Simulation summary

According to PET-MAD-S 1.6 (machine-learned potential), TiNbN2 (space group C2/m) (uniaxial [010] strain of -1.5%) has a volume per atom of 10.1 Å³ per atom.
According to DFT (PBE), RuNiGe2 (space group P21) (pressure: 12 GPa) has a volume per atom of 13.0 Å³ per atom.
At the MACE-MPA-0 (machine-learned potential) level, WTiSi (space group Cmcm) shows a volume per atom of 14.9 Å³ per atom.
According to DFT (PBEsol), TiW3 (space group C2/m) has a volume per atom of 15.6 Å³ per atom.
At the MACE-MPA-0 (machine-learned potential) level, Co11Pd3 (space group P3m1) ((0001) in-plane biaxial strain of +1.2%) shows a volume per atom of 12.2 Å³ per atom.
At the DFT (PBE) level, cubic lanthanum scandate shows a volume per atom of 13.5 Å³ per atom. When LaScO3 (Pnma) is measured, the volume is 13.31 Å³/atom (diffraction).
According to DFT (PBE), CoPdGe2 (space group P21) has a volume per atom of 14.9 Å³ per atom.
At the DFT (PBE) level, ordered Sn0.25Si0.75O2 (space group C2) ((001) in-plane biaxial strain of -1%) shows a volume per atom of 16.1 Å³ per atom.
According to GFN1-xTB (tight binding), ordered Sn0.5Ge0.25Si0.25 (space group R3m) has a volume per atom of 27.9 Å³ per atom.
At the PET-OMat-S+D3(BJ) (machine-learned potential) level, CaCdBr4 (space group P2/m) shows a volume per atom of 30.5 Å³ per atom.
At the DFT (PBE) level, Mg6BSi2 (space group P-62m) shows a volume per atom of 17.8 Å³ per atom.
At the DFT (PBE) level, Ga2AsSb (space group P3m1) shows a volume per atom of 26.9 Å³ per atom.
At the DFT (PBE) level, ordered Si0.5Sn0.5 (space group R3m) shows a volume per atom of 28.2 Å³ per atom.
At the DFT (PBE) level, AuMnSb (space group I-4m2) shows a volume per atom of 22.2 Å³ per atom. When AuMnSb (F-43m) is measured, the volume is 21.58 Å³/atom (diffraction).
At the PET-MAD-S 1.6 (machine-learned potential) level, lanthanum monotelluride (space group Pm-3m) shows a volume per atom of 30.8 Å³ per atom. When LaTe (Fm-3m) is measured, the volume is 33.11 Å³/atom (diffraction).
According to PET-MAD-S 1.6 (machine-learned potential), La2YScO6 (space group Amm2) has a volume per atom of 15.0 Å³ per atom.
According to GFN1-xTB (tight binding), WMoS2Se2 (space group R3m) has a volume per atom of 18.2 Å³ per atom.
At the PET-OMat-S (machine-learned potential) level, VCuBr2F (space group P2/m) (at 10 GPa) shows a volume per atom of 18.1 Å³ per atom.
At the DFT (PBEsol) level, MnFeNi2 (space group I-4m2) ((001) in-plane biaxial strain of +3.6%) (remark: not the ground state) shows a volume per atom of 11.4 Å³ per atom.
At the DFT (PBEsol) level, AlCu (space group R-3m) (uniaxial [0001] strain of -1.2%) shows a volume per atom of 13.3 Å³ per atom. Experiment gives unstrained AlCu (C2/m) a volume of 14.03 Å³/atom (diffraction).
According to DFT (PBEsol), InSbTe3 (space group Cm) (pressure: 2 GPa) has a volume per atom of 32.8 Å³ per atom.
At the DFT (PBE) level, Y3PbC (space group Pm-3m) shows a volume per atom of 23.8 Å³ per atom.
At the DFT-LDA level, SnSeS (space group P1) ((001) in-plane biaxial strain of -0.5%) shows a volume per atom of 23.0 Å³ per atom.
According to SevenNet-l3i5 (machine-learned potential), Sr4V3O10 (space group I4/mmm) (-0.5% biaxial strain in the (001) plane) has a volume per atom of 12.7 Å³ per atom.
According to vdW-DF-cx, layered LiTiS2 (space group P-3m1) has a volume per atom of 15.7 Å³ per atom. Measurements on it find a volume of 16.03 Å³/atom (diffraction).
At the PBE+D3(BJ) level, AlB7N8 (space group P-6m2) (pressure: 3 GPa) shows a volume per atom of 9.2 Å³ per atom.
According to PET-MAD-S 1.6 (machine-learned potential), Ta3ZrC4 (space group Cmmm) has a volume per atom of 11.6 Å³ per atom.
At the DFT-LDA level, HgZnSeTe (space group P3m1) shows a volume per atom of 27.2 Å³ per atom.
At the DFT-LDA level, ordered InSb0.25P0.75 (space group P-43m) shows a volume per atom of 26.8 Å³ per atom.
According to optB88-vdW, TiSn2S3Se3 (space group Cm) has a volume per atom of 24.5 Å³ per atom.
According to DFT (PBEsol), WRu3 (space group R-3m) has a volume per atom of 14.2 Å³ per atom.
According to PET-OMAD-S (machine-learned potential), RuIn3 (space group P42/mnm) (uniaxial [001] strain of +1.5%) has a volume per atom of 22.1 Å³ per atom.